Simulation summary

SnSSe [P2_1/m], Se_i[0] defect, under +1.6% of biaxial strain in the (100) plane ({0001} on the underlying hexagonal axes), 24-atom cell / HSE06@PBE / theoretical widest gap near the Fermi level: 1.108 eV / theoretical gap between filled and empty levels: 1.108 eV [experiment: SnSSe (alloy, P-3m1): band gap 1.59 eV (nanostructure, diffuse reflectance)]
ordered Mo0.5W0.5STe [P3m1], Te_S[0] defect (next to 3 Mo), 24-atom cell / PBE+D3(BJ) / mean outward shift of the defect site's first shell of neighbours: 0.090 Å / largest shift of a host atom: 0.091 Å
ordered Zr0.5Hf0.5C [R-3m] / r2SCAN / energy of formation: -1.10 eV per atom
FeSb2, (010)-cut slab, about 13 Å thick, with As for the outermost Sb / PBEsol / mean distance to the nearest neighbour: 2.433 Å / height between the outermost atoms: 10.84 Å / distance from a replaced site to the nearest atom of the rest of the film: 2.279 Å
ordered W0.5Mo0.5Se1.5Te0.5 [P3m1], V_W[0] defect, 24-atom cell, from the pure elements / PBE (remark: doubtful: it includes the strain energy of another functional's geometry) / defect formation energy: 4.46 eV
PdPtTe4O10 [P-1], two-dimensional crystal, 2 layers / rVV10 / ionization potential: 4.55 eV
Ga3Ge2 [R-3m], (10-11) face, 10.5 Å film / r2SCAN / density of states within about 0.2 eV of the Fermi level: 0.371 states/eV per atom
GaS, Br_S defect in a sheet, 1 in 18 / PBE (remark: doubtful: it includes the strain energy of another functional's geometry) / substitution energy: 1.65 eV
B27 TiSi, (001) face, 9.9 Å film / r2SCAN (remark: doubtful: it includes the strain energy of another functional's geometry) / surface energy: 2.57 J/m²
S [Pm-3m], (001) face, 10.2 Å film / PBE (remark: doubtful: the cells may differ in a second way, such as a distortion that only some of them made, so their differences needn't come from the stated change) / work function: 5.87 eV [experiment: S (Fddd): work function 5.4 eV]
Ga4PbSi [R3m], Mg substituting for Pb, 1 in 4 / AM05 (remark: doubtful: it includes the strain energy of another functional's geometry) / substitution energy: -0.28 eV
ThSiO4 [I4_1/amd], (100) face, 10.7 Å film / LDA / theoretical smallest direct gap: 4.495 eV
dhcp Co [P6_3/mmc], (0001) face, 4.0 Å film / PBE / surface energy: 2.05 J/m² [experiment: Co (phase not stated): mean surface energy 2.282 J/m² (high temperature, printed temperature unit doubtful)]
MnTiP2 [P-3m1], Se_P defect, 5.56% Se / PBE / density of states within about 0.4 eV of the Fermi level: 0.720 states/eV per atom / spin polarisation near the Fermi level: -13.81 % / net spin moment of the cell: 23.18 μB / largest spin moment on one atom: 2.337 μB
Au2Ag [P-3m1], (0001) face, 14.1 Å film / PBEsol / surface energy: 0.88 J/m²
ZnTe, (10-10)-cut slab, about 7 Å thick, with O for the outermost Te / PBEsol / mean distance to the nearest neighbour: 2.135 Å / height between the outermost atoms: 3.143 Å / distance from a replaced site to the nearest atom of the rest of the film: 1.870 Å
Ge3Hf3N8 [P-6], Bi_Ge defect, 1 in 6 / PBE / substitution energy: 2.90 eV
Ti8CN7 [Cmmm] / r2SCAN / density of states within about 0.4 eV of the Fermi level: 0.384 states/eV per atom
MoGe [P6/mmm] / PET-MAD-S 1.6 (machine-learned potential) / volume: 17.8 Å³ per atom
PbSi5C6 [P3m1], V_C[0] defect (site 5 of 6), 36-atom cell, from the pure elements / PBE+D3 (remark: doubtful: it includes the strain energy of another functional's geometry) / defect formation energy: 4.42 eV
CrFeNi4S8 [F-43m] / PBEsol / density: 4.932 g/cm³ / mean distance to the nearest neighbour: 2.153 Å / lattice constant a: 9.309 Å / mean distance from Fe to its 4 nearest neighbours: 2.101 Å / mean distance from Cr to its 4 nearest neighbours: 2.106 Å
Fe2CoNiB2 [Fmm2], (110) face, 7.1 Å film / PBE / net moment: 0.93 μB per atom
silver subfluoride (Ag2F) [P-3m1], Bi_Ag defect, 1 in 18 / r2SCAN / lattice constant a: 3.028 Å / lattice constant c: 5.776 Å / mean distance from the doped site to its 3 nearest neighbours: 2.652 Å / change in volume per atom: 3.178 %
Cd2HgS2Se [P3m1], (11-20) face, 8.6 Å film / PET-OMAD-S (machine-learned potential) / surface energy: 0.31 J/m²
YAl3In2N6 [P3m1] / HSEsol / theoretical widest gap near the Fermi level: 2.178 eV / theoretical gap between filled and empty levels: 2.178 eV
YNbO4 [P2_1], (100) face, 10.2 Å film / SevenNet-l3i5 (machine-learned potential) / surface energy: 0.85 J/m²
Al5P3As2 [Imm2], (100) surface, 4.0 Å film / PBE / surface energy: 0.64 J/m²
Pd2Ni5IrSi8 [Cm] / PBEsol / mean distance from Ni to its 10 nearest neighbours: 2.517 Å / mean distance from Ir to its 10 nearest neighbours: 2.567 Å
HfSnTe3S [Pm] / LAK / density of states within about 0.4 eV of the Fermi level: 0.215 states/eV per atom
ordered InSnO3I0.5Br0.5 [Fmmm] / SevenNet-0 (machine-learned potential) / bulk modulus: 90 GPa
Sc3In2N5 [C2/m], C substituting for N (site 1 of 3), 10% C / PBEsol / lattice constant a: 10.58 Å / lattice constant b: 3.239 Å / lattice constant c: 7.889 Å / mean distance from the doped site to its 6 nearest neighbours: 2.279 Å / change in volume per atom: 1.155 %
CaAs2O6 [P-31m] / MACE-MPA-0+D3(BJ) (machine-learned potential) / volume: 11.7 Å³ per atom